Relaxed structures from a DFT study of interstitial Au in BN (F-43m)

They can include metastable forms and reference structures, such as a clean host or a free molecule. Learned potentials proposed many of the starting structures, and made any amorphous part.

A periodic cell (AuB64N64, charge +3, net moment 2 μB), relaxed in r2SCAN with forces of up to 0.36 eV/Å left:
129
Lattice="-7.2194 0 7.2194 0 7.2194 7.2194 -7.2194 7.2194 0" pbc="T T T"
B -3.581 1.816 1.815
B -9.001 7.237 1.815
B -5.352 3.647 1.858
B -7.169 5.466 1.857
N -2.684 2.721 2.717
N -4.466 4.527 2.74
N -6.291 6.353 2.74
N -8.096 8.134 2.717
B -5.389 1.815 3.627
B -1.813 1.784 3.573
B -7.194 3.624 3.637
B -3.605 3.619 3.602
B -9.002 5.428 3.626
B -5.391 5.428 3.628
B -10.816 7.22 3.61
B -7.198 7.212 3.602
N -4.486 2.72 4.522
N -6.289 4.528 4.529
N -2.745 4.57 4.459
N -8.097 6.33 4.522
N -4.486 6.331 4.521
N -9.911 8.125 4.511
N -6.247 8.072 4.459
N -8.117 9.92 4.516
B -1.876 3.872 5.331
B -6.944 8.94 5.331
B -7.191 1.822 5.432
B -3.63 1.785 5.393
B -8.996 3.626 5.431
B -5.396 3.622 5.431
B -10.8 5.428 5.425
B -7.196 5.422 5.431
B -3.619 5.463 5.429
B -12.609 7.236 5.425
B -9.032 7.187 5.393
B -5.354 7.198 5.43
B -8.454 9.58 5.961
N -6.013 9.735 6.116
N -8.3 12.022 6.119
N -6.288 2.725 6.331
N -8.093 4.529 6.33
N -4.479 4.527 6.332
N -9.902 6.33 6.327
N -6.289 6.337 6.332
N -2.717 6.371 6.324
N -11.706 8.135 6.327
N -8.115 8.132 6.31
N -4.445 8.101 6.324
N -9.903 9.922 6.309
B -8.995 1.822 7.235
B -10.79 3.624 7.232
B -7.193 3.625 7.233
B -8.995 5.421 7.23
B -5.388 5.429 7.246
B -1.835 5.526 7.241
B -14.413 7.247 7.233
B -10.824 7.213 7.225
B -3.578 7.239 7.242
B -12.615 9.041 7.23
B -5.292 8.982 7.24
Au -7.261 10.767 7.164
B -3.608 3.664 7.273
B -12.572 5.466 7.254
B -7.154 7.208 7.273
B -9.093 8.943 7.475
N -8.093 2.725 8.135
N -9.895 4.528 8.135
N -6.288 4.529 8.136
N -8.093 6.337 8.134
N -4.484 6.333 8.138
N -11.687 6.35 8.134
N -13.508 8.141 8.135
N -6.29 8.144 8.133
N -2.68 8.138 8.138
N -11.699 9.945 8.134
N -4.48 9.944 8.133
N -9.892 11.748 8.134
N -8.093 13.557 8.134
N -9.964 8.072 8.177
N -6.146 11.894 8.289
N -8.305 9.732 8.416
B -8.996 3.621 9.029
B -10.799 5.426 9.036
B -7.181 5.429 9.038
B -12.61 7.238 9.036
B -5.376 7.228 9.049
B -14.415 9.041 9.029
B -12.607 10.856 9.038
B -10.809 12.661 9.049
B -8.997 7.198 9.071
B -10.839 9.039 9.07
B -7.18 8.983 9.133
B -9.053 10.858 9.132
N -8.093 4.527 9.944
N -9.904 6.33 9.937
N -6.286 6.333 9.939
N -11.706 8.133 9.936
N -4.486 8.136 9.937
N -13.51 9.944 9.944
N -6.289 9.942 9.947
N -8.095 11.748 9.947
N -11.703 11.751 9.94
N -9.9 13.551 9.937
N -8.102 8.1 9.98
N -9.937 9.934 9.98
B -7.155 3.663 10.817
B -8.998 5.463 10.806
B -10.8 7.236 10.845
B -7.18 7.239 10.848
B -12.574 9.038 10.805
B -10.797 10.858 10.848
B -12.596 12.661 10.834
B -9.001 9.035 10.873
N -8.102 6.371 11.707
N -9.9 8.136 11.745
N -6.286 8.137 11.745
N -11.666 9.934 11.707
N -8.094 9.942 11.749
N -13.508 11.748 11.748
N -9.9 11.751 11.745
N -11.706 13.55 11.743
B -7.18 5.522 12.59
B -9.001 7.262 12.646
B -10.774 9.035 12.646
B -12.515 10.858 12.589
N -8.094 8.142 13.549
N -9.895 9.942 13.55
N -11.7 11.747 13.549
N -13.51 13.557 13.549

A periodic cell (AuB64N64, charge +3), relaxed in r2SCAN with forces of up to 0.42 eV/Å left:
129
Lattice="-7.2194 0 7.2194 0 7.2194 7.2194 -7.2194 7.2194 0" pbc="T T T"
B -3.577 1.816 1.823
B -5.354 3.648 1.842
B -7.169 5.464 1.841
B -9.002 7.24 1.823
N -2.684 2.721 2.718
N -4.469 4.526 2.731
N -6.291 6.349 2.731
N -8.096 8.133 2.718
B -5.39 1.815 3.626
B -1.813 1.784 3.57
B -7.192 3.625 3.632
B -3.609 3.622 3.599
B -9.002 5.427 3.625
B -5.39 5.427 3.62
B -10.819 7.217 3.615
B -7.195 7.208 3.599
N -4.489 2.722 4.522
N -6.288 4.529 4.526
N -2.757 4.578 4.457
N -8.095 6.327 4.521
N -4.486 6.33 4.513
N -9.914 8.122 4.512
N -6.239 8.059 4.457
N -8.12 9.913 4.483
B -7.194 1.824 5.432
B -3.631 1.787 5.389
B -8.993 3.623 5.432
B -5.398 3.623 5.43
B -1.935 3.919 5.389
B -10.801 5.423 5.426
B -7.194 5.419 5.43
B -3.627 5.478 5.432
B -12.614 7.236 5.426
B -9.03 7.186 5.389
B -5.34 7.19 5.431
B -6.906 8.881 5.388
B -8.436 9.605 5.881
N -5.978 9.656 6.183
N -8.377 12.061 6.182
N -6.29 2.725 6.33
N -8.092 4.527 6.331
N -4.484 4.532 6.333
N -9.9 6.329 6.326
N -6.285 6.333 6.333
N -2.737 6.395 6.333
N -11.707 8.137 6.325
N -8.11 8.137 6.303
N -4.422 8.08 6.332
N -9.899 9.926 6.303
Au -7.241 10.802 7.056
B -8.995 1.822 7.239
B -10.784 3.617 7.239
B -7.194 3.623 7.236
B -8.993 5.419 7.23
B -12.574 5.464 7.25
B -10.821 7.216 7.217
B -14.419 7.253 7.238
B -12.617 9.044 7.229
B -3.62 3.674 7.281
B -5.389 5.427 7.254
B -1.86 5.555 7.256
B -7.143 7.196 7.282
B -3.578 7.239 7.252
B -5.263 8.956 7.257
B -9.078 8.955 7.42
N -8.093 2.725 8.138
N -9.893 4.529 8.135
N -6.29 4.527 8.142
N -8.091 6.335 8.135
N -4.488 6.329 8.148
N -11.686 6.351 8.131
N -13.508 8.144 8.135
N -6.278 8.125 8.143
N -2.678 8.14 8.146
N -11.701 9.946 8.134
N -4.467 9.935 8.141
N -9.91 11.758 8.143
N -8.101 13.571 8.141
N -9.947 8.089 8.162
N -8.26 9.775 8.346
N -6.155 11.882 8.273
B -8.996 3.621 9.033
B -10.797 5.427 9.032
B -7.183 5.423 9.047
B -12.609 7.24 9.032
B -14.415 9.041 9.033
B -12.613 10.853 9.046
B -8.994 7.206 9.059
B -5.376 7.217 9.063
B -10.83 9.042 9.058
B -7.162 8.998 9.107
B -9.037 10.877 9.104
B -10.819 12.66 9.062
N -8.096 4.528 9.949
N -9.9 6.336 9.929
N -11.7 8.136 9.929
N -4.488 8.132 9.944
N -13.509 9.941 9.949
N -6.288 9.944 9.942
N -8.092 11.749 9.941
N -9.904 13.549 9.944
N -6.291 6.324 9.953
N -8.1 8.117 9.96
N -9.92 9.935 9.959
N -11.712 11.746 9.953
B -9.002 5.464 10.807
B -10.797 7.239 10.837
B -7.181 7.242 10.846
B -12.574 9.033 10.807
B -14.392 10.864 10.832
B -10.795 10.857 10.846
B -8.996 9.04 10.862
B -12.606 12.65 10.857
N -8.109 6.375 11.71
N -9.896 8.14 11.736
N -6.29 8.139 11.745
N -11.664 9.925 11.712
N -8.094 9.942 11.744
N -9.898 11.746 11.745
N -13.531 11.726 11.783
N -11.712 13.544 11.75
B -7.214 5.531 12.614
B -9.01 7.268 12.649
B -10.768 9.026 12.649
B -12.508 10.826 12.615
N -8.097 8.144 13.549
N -9.893 9.939 13.549
N -11.695 11.738 13.553
N -13.518 13.562 13.553

A periodic cell (AuB64N64, charge -1), relaxed in r2SCAN with forces of up to 0.74 eV/Å left:
129
Lattice="-7.2194 0 7.2194 0 7.2194 7.2194 -7.2194 7.2194 0" pbc="T T T"
B -3.585 1.827 1.79
B -5.366 3.655 1.824
B -7.162 5.452 1.823
B -8.991 7.233 1.79
N -2.68 2.73 2.684
N -4.465 4.531 2.72
N -6.286 6.352 2.719
N -8.087 8.136 2.684
B -3.58 0.017 3.595
B -5.372 1.826 3.625
B -1.765 1.833 3.573
B -7.184 3.634 3.634
B -3.589 3.641 3.583
B -8.991 5.446 3.625
B -5.383 5.434 3.609
B -7.175 7.229 3.583
N -2.719 4.569 4.422
N -6.249 8.098 4.424
N -8.073 9.963 4.429
N -4.492 2.727 4.491
N -6.282 4.535 4.521
N -8.09 6.326 4.491
N -4.488 6.329 4.51
N -9.896 8.14 4.475
B -1.823 3.733 5.28
B -7.085 8.996 5.282
B -7.181 1.819 5.428
B -3.588 1.841 5.361
B -8.998 3.636 5.427
B -5.38 3.63 5.412
B -10.801 5.446 5.435
B -7.188 5.438 5.412
B -3.588 5.444 5.399
B -12.591 7.237 5.435
B -8.976 7.23 5.363
B -5.372 7.23 5.399
N -7.99 8.092 6.111
N -6.069 9.744 6.089
N -9.944 10.047 6.109
N -8.292 11.968 6.088
N -6.277 2.729 6.322
N -8.089 4.54 6.321
N -4.482 4.536 6.31
N -6.282 6.337 6.31
N -9.881 6.366 6.329
N -2.717 6.364 6.316
N -4.453 8.102 6.315
N -11.67 8.156 6.328
B -8.744 9.295 6.599
B -8.995 1.822 7.22
B -10.808 3.632 7.218
B -7.184 3.634 7.22
B -3.558 3.631 7.19
B -8.994 5.448 7.223
B -5.38 5.439 7.213
B -1.797 5.454 7.177
B -14.405 7.229 7.219
B -3.583 7.236 7.21
B -7.186 7.26 7.194
B -12.588 9.042 7.223
B -5.364 9.02 7.178
Au -7.383 10.657 7.249
B -12.592 5.446 7.256
B -10.791 7.246 7.254
B -9.081 8.954 7.963
N -8.087 2.729 8.114
N -9.897 4.538 8.116
N -6.279 4.538 8.114
N -4.483 6.333 8.12
N -11.681 6.354 8.123
N -8.098 6.355 8.121
N -13.498 8.14 8.116
N -6.301 8.14 8.129
N -2.678 8.139 8.116
N -11.68 9.939 8.12
N -4.485 9.947 8.111
N -9.896 11.734 8.127
N -8.09 13.552 8.111
N -6.145 11.892 8.271
N -10.007 8.028 8.35
N -8.256 9.776 8.732
B -8.993 3.636 9.013
B -10.8 5.43 9.031
B -7.18 5.444 9.02
B -12.606 7.237 9.031
B -5.387 7.233 9.019
B -14.4 9.043 9.013
B -12.592 10.857 9.019
B -10.803 12.647 9.018
B -8.989 7.167 9.134
B -10.87 9.047 9.133
B -7.154 8.986 9.203
B -9.049 10.882 9.201
N -8.085 4.544 9.904
N -6.278 6.333 9.931
N -4.484 8.14 9.918
N -13.492 9.952 9.903
N -11.704 11.759 9.932
N -9.897 13.551 9.918
N -9.902 6.305 9.958
N -11.731 8.134 9.959
N -8.075 8.052 10.041
N -6.253 9.944 9.979
N -9.984 9.961 10.039
N -8.092 11.784 9.978
B -7.175 3.641 10.801
B -8.998 5.439 10.818
B -10.808 7.228 10.85
B -12.598 9.039 10.818
B -12.604 12.652 10.835
B -7.176 7.21 10.875
B -9.007 9.029 10.886
B -10.826 10.86 10.874
N -8.088 6.359 11.711
N -9.906 8.13 11.75
N -11.678 9.949 11.711
N -13.505 11.753 11.722
N -11.696 13.561 11.737
N -6.269 8.136 11.754
N -8.091 9.945 11.75
N -9.901 11.768 11.754
B -7.219 5.463 12.605
B -9 7.235 12.641
B -10.8 9.037 12.64
B -12.574 10.819 12.604
N -8.091 8.139 13.539
N -9.897 9.946 13.539
N -11.703 11.753 13.542
N -13.503 13.554 13.541

A periodic cell (AuB140N140, charge -1), relaxed in r2SCAN:
281
Lattice="0 -10.829 -7.2194 10.829 7.2194 0 7.2194 0 10.829" pbc="T T T"
N 0.904 -9.94 -6.331
N 2.713 -8.13 -6.331
N 9.941 -4.536 -6.335
B 3.619 -9.028 -5.427
B 1.809 -7.232 -5.43
B 5.429 -7.221 -5.43
B 7.239 -5.421 -5.431
B 9.029 -3.622 -5.425
B 10.828 -1.82 -5.432
N 2.714 -9.932 -4.528
N 0.902 -8.144 -4.541
N 4.526 -8.126 -4.532
N 2.718 -6.33 -4.537
N 6.337 -6.319 -4.533
N 4.533 -4.522 -4.533
N 8.13 -4.518 -4.519
N 6.322 -2.718 -4.514
N 9.926 -2.714 -4.52
B 1.81 -9.037 -3.63
B 3.624 -7.23 -3.631
B 7.216 -7.218 -3.604
B 1.816 -5.428 -3.644
B 5.437 -5.423 -3.632
B 9.026 -5.413 -3.599
B 3.635 -3.619 -3.639
B 7.223 -3.615 -3.612
B 10.83 -3.595 -3.596
B 5.416 -1.815 -3.609
B 9.023 -1.81 -3.614
B 10.829 -0.028 -3.646
N 2.715 -8.158 -2.754
N 4.556 -6.324 -2.754
N 2.749 -4.518 -2.774
N 11.731 0.859 -2.78
N 6.319 -8.117 -2.711
N 8.12 -6.314 -2.7
N 6.323 -4.515 -2.713
N 9.923 -4.506 -2.699
N 4.515 -2.713 -2.711
N 8.122 -2.712 -2.71
N 11.728 -2.696 -2.703
N 6.316 -0.91 -2.711
N 9.923 -0.906 -2.715
N 8.107 0.894 -2.727
B 1.839 -3.554 -1.993
B 10.766 1.769 -1.999
B 3.616 -9.023 -1.815
B 5.422 -7.223 -1.814
B 9.022 -7.216 -1.797
B 3.642 -5.448 -1.839
B 7.217 -5.415 -1.802
B 10.825 -5.406 -1.798
B 5.412 -3.616 -1.801
B 9.021 -3.609 -1.801
B 12.632 -3.587 -1.795
B 3.609 -1.803 -1.806
B 7.219 -1.81 -1.807
B 10.828 -1.794 -1.798
B 5.419 -0.002 -1.81
B 9.018 0.001 -1.809
B 12.664 -0.029 -1.839
B 7.223 1.801 -1.817
N 11.552 2.879 -1.518
N 9.79 4.646 -1.163
N 2.855 -6.465 -1.067
N 4.541 -8.146 -0.909
N 8.12 -8.118 -0.899
N 6.316 -6.318 -0.902
N 9.924 -6.313 -0.897
N 4.517 -4.515 -0.898
N 8.118 -4.514 -0.899
N 11.724 -4.5 -0.899
N 2.697 -2.702 -0.913
N 6.321 -2.708 -0.903
N 9.918 -2.708 -0.9
N 13.533 -2.692 -0.901
N 0.89 -0.916 -0.917
N 4.52 -0.898 -0.907
N 8.117 -0.907 -0.907
N 11.728 -0.901 -0.897
N 6.325 0.905 -0.909
N 9.919 0.915 -0.916
N 8.135 2.722 -0.921
B 10.722 3.719 -0.757
B 5.419 -9.022 -0.01
B 3.619 -7.229 -0.031
B 7.215 -7.217 0.001
B 5.407 -5.415 0.005
B 9.02 -5.414 0.003
B 12.623 -5.403 -0.007
B 3.644 -3.584 0.046
B 7.211 -3.617 0.005
B 10.822 -3.602 0.003
B 14.429 -3.59 -0.006
B 1.813 -1.822 0.024
B 5.437 -1.788 0.005
B 9.003 -1.823 0.008
B 12.627 -1.79 0.005
B 3.618 -0.003 -0.003
B 7.23 0.003 0.001
B 10.8 -0.03 0.045
B 5.425 1.805 -0.009
B 9.045 1.803 0.021
Au 12.455 1.99 -0.041
B 7.234 3.611 -0.016
B 9.015 5.426 -0.045
B 11.081 3.373 0.616
N 6.317 -8.122 0.901
N 4.512 -6.312 0.905
N 8.121 -6.318 0.904
N 11.73 -6.314 0.898
N 6.316 -4.515 0.909
N 9.922 -4.513 0.905
N 13.523 -4.499 0.892
N 4.565 -2.656 0.912
N 8.106 -2.723 0.907
N 11.722 -2.705 0.907
N 15.332 -2.694 0.894
N 9.873 -0.952 0.914
N 2.72 -0.899 0.905
N 6.334 -0.889 0.903
N 13.524 -0.899 0.904
N 4.523 0.904 0.893
N 8.125 0.9 0.908
N 6.331 2.708 0.89
N 8.15 4.5 0.88
N 2.934 -4.311 1.145
N 11.529 0.679 1.141
N 9.883 2.605 1.108
N 11.843 4.564 1.117
B 7.219 -9.024 1.798
B 5.407 -7.217 1.801
B 9.024 -7.222 1.802
B 7.216 -5.419 1.808
B 10.828 -5.415 1.802
B 5.431 -3.602 1.823
B 9.017 -3.618 1.81
B 12.626 -3.602 1.802
B 16.232 -3.587 1.782
B 3.64 -1.784 1.828
B 7.219 -1.808 1.811
B 10.815 -1.823 1.823
B 14.427 -1.794 1.797
B 1.81 -0.001 1.804
B 5.428 0.01 1.803
B 9.008 -0.025 1.832
B 7.226 1.808 1.808
B 3.651 -5.384 1.858
B 12.598 -0.042 1.856
B 9.015 3.594 1.858
B 10.851 5.432 1.863
B 10.775 1.689 1.952
B 12.753 3.666 1.956
N 6.314 -9.93 2.695
N 8.124 -8.128 2.702
N 6.321 -6.324 2.71
N 9.928 -6.321 2.703
N 8.12 -4.519 2.711
N 11.732 -4.515 2.704
N 15.325 -4.494 2.686
N 6.327 -2.702 2.72
N 9.917 -2.724 2.718
N 13.533 -2.709 2.706
N 4.53 -0.882 2.714
N 8.109 -0.914 2.722
N 15.337 -0.905 2.703
N 6.323 0.909 2.704
N 13.533 0.899 2.729
N 8.101 2.709 2.738
N 9.926 4.516 2.739
N 11.736 6.349 2.743
N 4.57 -4.508 2.772
N 11.724 -0.963 2.771
N 9.871 0.845 2.82
N 11.747 2.689 2.791
N 13.597 4.574 2.82
B 9.026 -9.033 3.6
B 7.219 -7.228 3.603
B 10.834 -7.224 3.601
B 5.435 -5.417 3.631
B 9.025 -5.422 3.607
B 12.64 -5.417 3.599
B 7.223 -3.613 3.616
B 10.83 -3.621 3.613
B 14.435 -3.606 3.595
B 5.423 -1.794 3.615
B 9.022 -1.815 3.619
B 12.63 -1.831 3.63
B 16.24 -1.81 3.598
B 3.617 0.013 3.609
B 7.216 0.005 3.612
B 14.433 -0.004 3.609
B 5.421 1.811 3.602
B 12.639 1.792 3.639
B 10.836 3.603 3.64
B 10.818 -0.041 3.658
B 9 1.794 3.65
B 14.474 3.624 3.656
B 12.65 5.449 3.654
N 8.125 -6.327 4.504
N 11.741 -6.322 4.498
N 6.331 -4.515 4.524
N 9.93 -4.522 4.507
N 13.549 -4.52 4.499
N 4.529 -2.689 4.533
N 8.122 -2.71 4.513
N 11.739 -2.731 4.522
N 15.345 -2.717 4.503
N 6.317 -0.89 4.507
N 9.922 -0.926 4.536
N 13.539 -0.917 4.52
N 17.144 -0.916 4.498
N 4.519 0.909 4.502
N 8.105 0.909 4.528
N 11.731 0.883 4.538
N 15.341 0.891 4.511
N 9.919 2.707 4.533
N 13.539 2.707 4.526
N 11.729 4.526 4.529
N 13.539 6.35 4.534
B 7.221 -5.424 5.407
B 10.84 -5.424 5.402
B 5.412 -3.604 5.405
B 9.031 -3.613 5.407
B 12.645 -3.624 5.409
B 7.219 -1.789 5.396
B 10.837 -1.821 5.417
B 14.441 -1.815 5.412
B 5.414 0.016 5.403
B 9.022 0.01 5.407
B 12.635 -0.014 5.421
B 16.239 -0.015 5.399
B 7.213 1.815 5.413
B 10.829 1.801 5.422
B 14.426 1.799 5.399
B 12.627 3.615 5.411
B 14.435 5.434 5.415
N 8.123 -4.514 6.299
N 6.305 -2.685 6.285
N 9.941 -2.708 6.296
N 8.123 -0.868 6.279
N 11.735 -0.913 6.321
N 15.34 -0.914 6.312
N 6.318 0.919 6.301
N 9.928 0.905 6.318
N 13.533 0.894 6.315
N 17.135 0.883 6.286
N 11.73 2.708 6.319
N 15.306 2.706 6.274
N 13.516 4.525 6.3
N 15.332 6.341 6.303
B 16.189 1.792 7.146
B 7.201 -3.588 7.151
B 9.037 -1.756 7.152
B 7.219 0.035 7.18
B 10.836 0.001 7.216
B 14.432 -0.011 7.213
B 9.026 1.808 7.217
B 12.634 1.801 7.214
B 10.828 3.611 7.218
B 14.403 3.616 7.175
B 16.225 5.442 7.177
N 8.133 -2.601 7.986
N 17.037 2.697 7.979
N 15.279 4.531 8.047
N 9.934 -0.891 8.106
N 6.303 -0.839 8.052
N 8.124 0.906 8.113
N 11.736 0.903 8.117
N 9.928 2.708 8.12
N 13.533 2.709 8.109
B 7.215 -1.713 8.889
B 16.151 3.617 8.884
B 9.03 -0.004 9.015
B 10.833 1.802 9.018
B 12.636 3.61 9.014
B 14.418 5.429 8.999
N 9.93 0.897 9.919
N 11.736 2.706 9.918
N 13.54 4.514 9.913
B 7.219 -0.012 10.815

A periodic cell (AuB140N140, charge -1), relaxed in r2SCAN with forces of up to 0.13 eV/Å left:
281
Lattice="0 -10.829 -7.2194 10.829 7.2194 0 7.2194 0 10.829" pbc="T T T"
B 10.827 -3.604 -7.206
N 0.9 -9.922 -6.302
N 2.69 -8.106 -6.3
N 9.925 -4.511 -6.305
B 3.608 -9.016 -5.403
B 5.404 -7.223 -5.408
B 7.21 -5.414 -5.412
B 9.017 -3.615 -5.404
B 10.819 -1.825 -5.388
B 1.797 -7.311 -5.275
B 3.637 -5.476 -5.221
N 2.709 -9.929 -4.5
N 4.511 -8.132 -4.49
N 6.313 -6.32 -4.503
N 8.12 -4.516 -4.503
N 6.351 -2.702 -4.466
N 9.919 -2.718 -4.496
N 0.889 -8.183 -4.436
N 2.712 -6.424 -4.367
N 4.544 -4.513 -4.44
B 1.806 -9.061 -3.563
B 7.216 -7.222 -3.609
B 5.431 -5.416 -3.576
B 9.023 -5.419 -3.607
B 3.61 -3.599 -3.575
B 7.23 -3.607 -3.589
B 10.829 -3.62 -3.598
B 5.418 -1.791 -3.595
B 9.021 -1.809 -3.594
B 10.811 -0.018 -3.561
B 3.616 -7.274 -3.533
B 1.779 -5.436 -3.532
N 2.712 -8.161 -2.654
N 6.317 -8.125 -2.702
N 4.52 -6.331 -2.673
N 8.121 -6.323 -2.709
N 2.698 -4.514 -2.68
N 6.325 -4.513 -2.688
N 9.929 -4.519 -2.708
N 4.507 -2.694 -2.692
N 8.126 -2.704 -2.695
N 11.734 -2.729 -2.688
N 6.313 -0.888 -2.7
N 9.918 -0.908 -2.686
N 8.106 0.907 -2.691
N 11.714 0.886 -2.661
B 3.617 -9.045 -1.778
B 5.421 -7.227 -1.789
B 3.608 -5.42 -1.789
B 7.223 -5.416 -1.803
B 10.841 -5.422 -1.815
B 1.796 -3.602 -1.786
B 5.405 -3.603 -1.806
B 9.028 -3.606 -1.806
B 12.648 -3.624 -1.801
B 3.604 -1.791 -1.794
B 7.211 -1.791 -1.811
B 10.831 -1.81 -1.795
B 5.409 0.013 -1.8
B 9.014 0.012 -1.801
B 12.634 -0.018 -1.774
B 7.215 1.805 -1.796
B 10.813 1.81 -1.779
N 4.521 -8.13 -0.886
N 8.123 -8.128 -0.912
N 2.709 -6.323 -0.886
N 6.319 -6.322 -0.902
N 9.936 -6.33 -0.929
N 4.503 -4.511 -0.903
N 8.119 -4.509 -0.92
N 11.754 -4.522 -0.926
N 2.703 -2.699 -0.892
N 6.293 -2.693 -0.925
N 9.929 -2.697 -0.919
N 13.55 -2.721 -0.895
N 0.899 -0.891 -0.886
N 4.502 -0.887 -0.898
N 8.107 -0.873 -0.924
N 11.734 -0.907 -0.894
N 6.307 0.914 -0.898
N 9.921 0.916 -0.901
N 8.123 2.7 -0.888
N 11.728 2.711 -0.888
N 9.921 4.518 -0.884
B 12.681 -5.432 -0.052
B 5.423 -9.027 0.011
B 3.614 -7.228 0.014
B 7.226 -7.221 -0.01
B 5.406 -5.414 -0.011
B 9.039 -5.408 -0.034
B 3.607 -3.606 0.002
B 7.194 -3.589 -0.047
B 10.846 -3.604 -0.03
B 14.468 -3.62 -0.015
B 1.802 -1.797 0.009
B 5.402 -1.791 -0.008
B 9.012 -1.763 -0.048
B 12.637 -1.816 0.008
B 3.603 0.014 0.006
B 7.207 0.017 -0.005
B 10.826 0.019 -0.013
B 5.408 1.815 0.003
B 9.021 1.809 0.005
B 12.636 1.804 0.01
B 7.23 3.595 0.004
B 10.826 3.613 0.011
B 9.02 5.417 0.011
N 11.797 -6.377 0.786
N 9.949 -4.497 0.815
N 13.601 -4.523 0.844
N 8.065 -2.644 0.786
N 9.92 -0.844 0.842
N 6.328 -8.118 0.908
N 4.519 -6.319 0.908
N 8.125 -6.319 0.867
N 2.712 -4.51 0.906
N 6.291 -4.506 0.862
N 4.509 -2.7 0.899
N 11.737 -2.712 0.883
N 15.354 -2.708 0.907
N 2.705 -0.895 0.908
N 6.295 -0.88 0.89
N 13.541 -0.908 0.91
N 4.501 0.916 0.907
N 8.109 0.917 0.898
N 11.735 0.907 0.904
N 6.311 2.709 0.91
N 9.926 2.709 0.909
N 8.122 4.51 0.912
N 11.732 4.515 0.91
B 9.047 -7.232 1.744
B 10.951 -5.47 1.652
B 7.208 -5.394 1.742
B 8.972 -3.491 1.651
B 7.225 -9.012 1.815
B 5.43 -7.218 1.814
B 3.618 -5.417 1.807
B 5.415 -3.606 1.792
B 12.68 -3.646 1.756
B 16.246 -3.607 1.813
B 3.611 -1.8 1.804
B 7.201 -1.773 1.775
B 10.799 -1.766 1.754
B 14.442 -1.811 1.815
B 1.805 0.002 1.815
B 5.405 0.014 1.803
B 9.012 0.018 1.789
B 12.635 -0.008 1.811
B 7.21 1.812 1.806
B 10.83 1.802 1.806
B 9.022 3.609 1.81
B 12.639 3.609 1.807
B 10.829 5.415 1.812
N 10.036 -6.364 2.494
N 11.957 -4.713 2.469
N 8.077 -4.403 2.49
N 9.729 -2.485 2.466
N 6.322 -9.922 2.718
N 8.136 -8.098 2.722
N 6.345 -6.303 2.719
N 4.525 -4.512 2.705
N 15.346 -4.514 2.712
N 6.317 -2.696 2.691
N 13.543 -2.716 2.709
N 4.514 -0.898 2.704
N 8.071 -0.851 2.694
N 11.728 -0.903 2.704
N 15.353 -0.899 2.714
N 6.303 0.916 2.708
N 9.924 0.904 2.701
N 13.546 0.903 2.706
N 8.119 2.707 2.709
N 11.737 2.705 2.705
N 9.928 4.509 2.71
N 13.544 4.511 2.705
N 11.734 6.315 2.713
B 9.268 -5.171 2.989
B 9.022 -9.008 3.623
B 10.831 -7.198 3.586
B 5.435 -5.412 3.614
B 12.663 -5.442 3.568
Au 10.647 -3.793 3.648
B 7.24 -3.603 3.578
B 14.432 -3.614 3.614
B 5.425 -1.801 3.6
B 8.998 -1.774 3.561
B 12.65 -1.794 3.641
B 16.238 -1.812 3.623
B 3.618 -0.002 3.613
B 7.203 0.017 3.6
B 10.83 -0.01 3.602
B 14.456 0.009 3.617
B 5.414 1.803 3.616
B 9.024 1.8 3.605
B 12.642 1.798 3.604
B 10.834 3.604 3.605
B 14.454 3.608 3.603
B 12.643 5.411 3.608
B 7.21 -7.231 3.65
B 8.914 -5.524 4.363
N 11.714 -6.323 4.527
N 6.337 -4.523 4.519
N 13.537 -4.514 4.512
N 4.531 -2.71 4.501
N 8.116 -2.719 4.519
N 15.339 -2.712 4.522
N 6.319 -0.899 4.508
N 9.927 -0.902 4.502
N 13.573 -0.872 4.518
N 17.13 -0.92 4.533
N 4.519 0.897 4.519
N 8.12 0.903 4.508
N 11.738 0.896 4.502
N 15.359 0.91 4.517
N 9.93 2.7 4.502
N 13.552 2.702 4.5
N 11.742 4.505 4.502
N 13.55 6.311 4.506
N 11.88 -2.559 4.675
N 7.986 -6.453 4.77
N 9.747 -4.689 5.125
B 5.428 -3.605 5.415
B 12.661 -3.58 5.449
B 7.218 -1.807 5.412
B 10.858 -1.774 5.444
B 14.445 -1.802 5.429
B 5.426 -0.003 5.412
B 9.028 -0.008 5.404
B 12.645 0.008 5.419
B 16.23 -0.006 5.438
B 7.223 1.801 5.412
B 10.836 1.789 5.396
B 14.451 1.807 5.413
B 9.028 3.602 5.404
B 12.651 3.598 5.394
B 14.463 5.41 5.399
B 7.13 -5.418 5.55
B 8.96 -3.576 5.604
N 6.31 -2.7 6.33
N 8.12 -0.899 6.322
N 15.34 -0.904 6.334
N 6.324 0.903 6.32
N 9.928 0.896 6.307
N 13.548 0.908 6.317
N 11.745 2.683 6.283
N 15.351 2.708 6.317
N 13.57 4.5 6.282
N 15.364 6.315 6.303
N 9.921 -2.667 6.386
N 11.736 -0.861 6.356
N 17.09 0.891 6.391
N 8.012 -4.501 6.46
B 7.22 0.002 7.223
B 10.832 0.018 7.233
B 14.435 0.005 7.227
B 9.028 1.793 7.202
B 12.643 1.802 7.211
B 10.852 3.58 7.167
B 14.454 3.608 7.21
B 16.248 5.419 7.221
B 7.165 -3.595 7.292
B 9.021 -1.778 7.253
B 16.212 1.808 7.259
N 6.318 -0.897 8.131
N 9.922 -0.879 8.146
N 8.122 0.909 8.128
N 11.734 0.917 8.129
N 9.933 2.68 8.081
N 13.553 2.696 8.111
N 15.353 4.507 8.121
N 8.107 -2.69 8.157
N 17.112 2.714 8.169
B 7.214 -1.794 9.045
B 9.021 0.016 9.038
B 10.83 1.812 9.02
B 12.662 3.594 8.999
B 16.231 3.611 9.049
B 14.458 5.404 9.014
N 9.922 0.919 9.937
N 11.737 2.71 9.921
N 13.586 4.462 9.923
